DFT results

Q: What does DFT (PBEsol) give for Ta₄CN [P31m] (+1% biaxial strain in the (0001) plane)?
A: The atomic volume is 13 A^3/atom.

Task: estimate the DFT (PBEsol) result for Mn3ZnTe4 [P-43m].
Answer: atomic volume 30 A^3/atom

Task: estimate the DFT (PBE) result for Mg4S2SeTe [P3m1].
Answer: atomic volume 27 A^3/atom

Task: estimate the MACE-MPA-0 (machine-learned potential) result for LiNbO₃ (lithium metaniobate) [Pm-3m].
Answer: atomic volume 13 A^3/atom
In experiments on LiNbO3 (R3c), the volume is 10.63 Å³/atom (293 K, diffraction).

Task: estimate the PET-MAD-S 1.6 (machine-learned potential) result for AlGaIn₂S₆ [P-6m2] (at 1 GPa).
Answer: atomic volume 21 A^3/atom

Q: What does PET-MAD-S 1.6 (machine-learned potential) give for SnTiZr₂S₈ [C2/m] (+1.6% biaxial strain in the (100) plane)?
A: The atomic volume is 23 A^3/atom.

Q: What does PET-OMat-S (machine-learned potential) give for Mg4Cu4S5Se3 [R3m]?
A: The atomic volume is 22 A^3/atom.

Q: What does r2SCAN meta-GGA give for AlRuTi₅C₃ [R3m]?
A: The atomic volume is 13 A^3/atom.